Computed values

crystal; symmetry; method; remark; result; experimental value
Ca2Ta2O6F; Fd-3m; r2SCAN; -; "largest atomic moment 0.17 μB; magnetisation 0.08 T; size of the spin polarisation at Fermi level 83 %; lead of parallel spins over the best other order 19 meV per magnetic atom"; -
purpurite (manganese(III) phosphate); -; r²SCAN+U; -; "largest atomic moment 3.30 μB; magnetisation 0.00 T; lead of parallel spins over the best other order -10 meV per magnetic atom"; -
ScMoO2; C2/c; r²SCAN+U+rVV10; -; "largest atomic moment 2.10 μB; magnetisation 0.00 T; lead of parallel spins over the best other order -576 meV per magnetic atom"; -
NiFe2O4 (nickel ferrite); P4122; r²SCAN+U; -; "largest atomic moment 3.94 μB; magnetisation 0.32 T; lead of parallel spins over the best other order -208 meV per magnetic atom"; "NiFe2O4 (inverse spinel, Fd-3m): ordered moment 4.73 μB (for Fe, octahedral B site, neutron diffraction); NiFe2O4 (spinel, Fd-3m): saturation magnetisation 0.34 T (saturation)"
YTiSi; F-43m; r2SCAN; -; "largest atomic moment 1.38 μB; magnetisation 0.00 T; size of the spin polarisation at Fermi level 0.00 %; lead of parallel spins over the best other order -9 meV per magnetic atom"; -
Co2P2O7 (cobalt pyrophosphate); C2/m; r²SCAN+U+rVV10; -; "largest atomic moment 2.63 μB; magnetisation 0.00 T; lead of parallel spins over the best other order -3 meV per magnetic atom"; -
CsCl-type CoBe; -; r2SCAN; the magnetic order is undecided; "largest atomic moment 0.51 μB; magnetisation 0.31 T; size of the spin polarisation at Fermi level 64 %; lead of parallel spins over the best other order 3 meV per magnetic atom"; -
antiperovskite Fe3SnC; Pm-3m; r2SCAN; -; "largest atomic moment 2.20 μB; magnetisation 0.00 T; size of the spin polarisation at Fermi level 0.00 %; lead of parallel spins over the best other order -63 meV per magnetic atom"; -
KCrF6; R-3; r²SCAN+U; the magnetic order is undecided; "largest atomic moment 0.87 μB; magnetisation 0.11 T; lead of parallel spins over the best other order 0.0 meV per magnetic atom"; -
Ni6O7; P-1; HSE06; -; "largest atomic moment 1.69 μB; magnetisation 0.00 T; lead of parallel spins over the best other order -59 meV per magnetic atom"; -
orthorhombic perovskite samarium orthoferrite; -; r²SCAN+rVV10; 4f moments left out; "largest atomic moment 3.79 μB; magnetisation 0.00 T; lead of parallel spins over the best other order -299 meV per magnetic atom"; saturation magnetisation 0.0084 T (orthoferrite, weak net moment)
CuCrS2 (copper chromium disulfide); R3m; r2SCAN; -; "largest atomic moment 2.75 μB; magnetisation 0.00 T; lead of parallel spins over the best other order -4 meV per magnetic atom"; ordered moment 2.37 μB (for Cr, by neutron diffraction)
Li4V3OF11; P1; r²SCAN+U; -; "largest atomic moment 1.58 μB; magnetisation 0.00 T; lead of parallel spins over the best other order -2 meV per magnetic atom"; -
Pb3Mn3(TeO6)(PO4)2; P321; r²SCAN+U; the magnetic order is undecided; "largest atomic moment 4.06 μB; magnetisation 0.17 T; lead of parallel spins over the best other order -3 meV per magnetic atom"; -
Ca5Zn3; I4/mcm; r2SCAN; -; "largest atomic moment 0.19 μB; magnetisation 0.02 T; size of the spin polarisation at Fermi level 5 %; lead of parallel spins over the best other order 10 meV per magnetic atom"; -
Ti5As3; P63/mcm; r2SCAN; the magnetic order is undecided; "largest atomic moment 0.36 μB; magnetisation 0.13 T; size of the spin polarisation at Fermi level 29 %; lead of parallel spins over the best other order 3 meV per magnetic atom"; -